Crystal; Space group; Case; Functional; Remark; Result; observed
GeO2; C2/c; +1.6% biaxial strain in the (001) plane; PBE0@PBE; -; calculated band gap 5.93 eV; unstrained GeO2 (rutile, P42/mnm): band gap 4.68 eV (10 K, optical absorption)
ordered Sn0.75Si0.75Ge0.5C; P3m1, No. 156; under uniaxial strain of +1% in the [1-100] direction; rev-vdW-DF2; -; ⟨ε_⊥⟩ -0.246 %; -
GaB3P4; Amm2; Imm2 order; GGA-PBEsol; -; "mass density 3.460 g/cm³; mean nearest-neighbour distance 2.014 Å; unit-cell parameter a 3.341 Å; b 6.757 Å; unit-cell edge length c 9.611 Å"; -
FeNi2O4; Fd-3m, No. 227; biaxial ε_∥ = +1.5%, (001) plane; WC; doubtful; average volume per atom 9.2 Å³ per atom; -
ordered Hf0.5Zr0.5O2; Cmmm, No. 65; -; GGA-PBEsol; -; relative energy E_rel (reference: Pban structure) 30.61 meV atom⁻¹; -
ordered Mg0.5Hg0.5F2; Cmmm, No. 65; biaxial ε_∥ = -0.8%, (100) plane; CHGNet 0.3.0 (machine-learned potential); -; "strain energy per atom 1.024 meV atom⁻¹; half-trace of the in-plane stress tensor (compression negative) -1.428 GPa"; -
KScSTe; R3m, No. 160; under uniaxial strain of -1.5% in the [11-20] direction; DFT-LDA; -; calculated band gap 0.53 eV; -
CdZn2O3; I-4m2, No. 119; -; MACE-MPA-0 (machine-learned potential); -; ΔH_f -1.41 eV atom⁻¹; -
YAl2Si2; P-3m1, No. 164; -; GGA-PBE; -; average volume per atom 20.1 Å³ per atom; volume 20.06 Å³/atom (diffraction)
ordered W0.5Mo0.5S2; -; freestanding sheet, uniaxial strain ε_xx = -1%, x ∥ shortest lattice vector; GGA-PBEsol; -; E_vac − E_CBM 3.97 eV; -
ZnIn2SiO6; P4/mmm; -; GGA-PBE; -; mean density of states in a window of roughly ±0.2 eV centred on E_F 0.129 states/eV per atom; -
Tl2LiBiCl6; P4/mmm, No. 123; constrained to the Cs2LiBiCl6 lattice; GGA-PBE; without LO-TO splitting; maximum zone-center phonon frequency (no LO-TO splitting) 229 cm-1; -
MnCoGe; P63/mmc, No. 194; -; GGA-PBEsol; -; "unit-cell parameter a 4.023 Å; unit-cell edge length c 5.022 Å; mass density 8.801 g/cm³; mean nearest-neighbour distance 2.385 Å; d_min(Co–first shell) 2.322 Å; first-shell Co bond distance (max.) 2.640 Å"; a = 4.087, c = 5.316 Å (hexagonal Ni2In-type, X-ray diffraction)
lithium tetrachlorogallate; C2/m, No. 12; under uniaxial strain of +1.5% in the [010] direction; HSE06@PBE; -; calculated E_g^dir 4.530 eV; -
Mg3P2; P-3m1; -1% biaxial strain in the (0001) plane; GGA-PBEsol; without LO-TO splitting; maximum zone-center phonon frequency (no LO-TO splitting) 350 cm-1; -
Al5P4As; I-4; +2.4% uniaxial strain along [001], other dimensions held; SCAN; -; calculated E_g^dir 2.217 eV; -
Ni3B; Pnma; -2.4% uniaxial strain along [010]; r²SCAN; -; "mean density of states in a window of roughly ±0.4 eV centred on E_F 0.843 states/eV per atom; strain energy per atom 3.969 meV atom⁻¹; σ (uniaxial, tension positive) -5.743 GPa"; -
InBiSb4Se6Te3; -; freestanding sheet; GGA-PBEsol; -; "unit-cell parameter a 4.088 Å; b 21.28 Å; mean nearest-neighbour distance 2.827 Å; thickness between the outermost atoms 7.168 Å; d_min(In–first shell) 2.704 Å; first-shell In bond distance (max.) 2.714 Å"; -
NiAs-type molybdenum mononitride; -; under uniaxial strain of -1% in the [1-100] direction; MACE-MPA-0 (machine-learned potential); -; average volume per atom 9.9 Å³ per atom; unstrained MoN (P63mc): volume 10.01 Å³/atom (diffraction)
MnZnSe2; C2/m, No. 12; biaxial ε_∥ = +1%, (001) plane; GGA-PBEsol; -; "largest single-site spin moment (m_max) 4.003 Bohr magnetons; strain energy per atom 1.179 meV atom⁻¹; half-trace of the in-plane stress tensor (compression negative) 1.179 GPa"; -
Pt8GeSi7; Pm; -2.25% biaxial strain in the (010) plane; PET-OMat-S (machine-learned potential); -; average volume per atom 15.2 Å³ per atom; -
ordered AlP0.6As0.4; R3m, No. 160; -; PBE+D3(BJ); -; calculated E_g^dir 2.315 eV; -
ordered Sn0.25Ge0.125Si0.625; R3m, No. 160; biaxial ε_∥ = +2%, (100) plane; GGA-PBEsol; -; "unit-cell edge length c 81.31 Å; mass density 3.834 g/cm³; mean nearest-neighbour distance 2.441 Å; d_min(Sn–first shell) 2.542 Å; first-shell Sn bond distance (max.) 2.689 Å; perpendicular strain ε_⊥ along the (100) normal -1.107 %"; -
KSn2Br5; I4/mcm, No. 140; -; r²SCAN; -; average volume per atom 32.4 Å³ per atom; -